First-principles data

K2TiF6 (No. 164), shear strain of +4.5% between the [11-20] and [1-100] directions by DFT (r2SCAN) (remark: without LO-TO splitting) => highest-frequency Γ mode without LO–TO splitting 606 1/cm [experiment: unstrained K2TiF6 (trigonal, P-3m1): highest zone-centre phonon 614 cm⁻¹ (powder, Raman and INS)]
Ba2PCl (R-3m), -1.5% biaxial strain in the (10-10) plane by DFT (PBEsol) (remark: without LO-TO splitting) => highest-frequency Γ mode without LO–TO splitting 223 1/cm
Na3As (No. 194) by DFT (LDA) (remark: without LO-TO splitting) => highest-frequency Γ mode without LO–TO splitting 224 1/cm
Mg3CdS4 (No. 215) by DFT (PBEsol) (remark: without LO-TO splitting) => highest-frequency Γ mode without LO–TO splitting 340 1/cm
Pd2SeTe (No. 187) by DFT (PBE) (remark: without LO-TO splitting) => highest-frequency Γ mode without LO–TO splitting 173 1/cm
SnSi2C3 (I-4m2) by PET-OMat-S (machine-learned potential) (remark: without LO-TO splitting) => highest-frequency Γ mode without LO–TO splitting 764 1/cm
CaSrSn2O6 (No. 38) by DFT (PBEsol) (remark: without LO-TO splitting) => highest-frequency Γ mode without LO–TO splitting 768 1/cm
AlGaN2 (No. 156) by PET-MAD-S 1.6 (machine-learned potential) (remark: without LO-TO splitting) => highest-frequency Γ mode without LO–TO splitting 712 1/cm
Se (No. 152) by PBE+D3(BJ) (remark: without LO-TO splitting) => highest-frequency Γ mode without LO–TO splitting 203 1/cm [experiment: highest zone-centre phonon 29.5 meV, or 238 cm⁻¹ (trigonal, A1 mode, Raman)]
CaLaPd4As4 (No. 12) by SevenNet-l3i5 (machine-learned potential) (remark: without LO-TO splitting) => highest-frequency Γ mode without LO–TO splitting 232 1/cm
layered LiCoO2 (R-3m), +1% uniaxial strain along [0001] by vdW-DF-cx (remark: without LO-TO splitting) => highest-frequency Γ mode without LO–TO splitting 578 1/cm [experiment: unstrained LiCoO2 (rhombohedral layered, R-3m): highest zone-centre phonon 595 cm⁻¹ (Raman spectroscopy)]
NbSe2, sheet by DFT (PBEsol) (remark: without LO-TO splitting) => highest-frequency Γ mode without LO–TO splitting 295 1/cm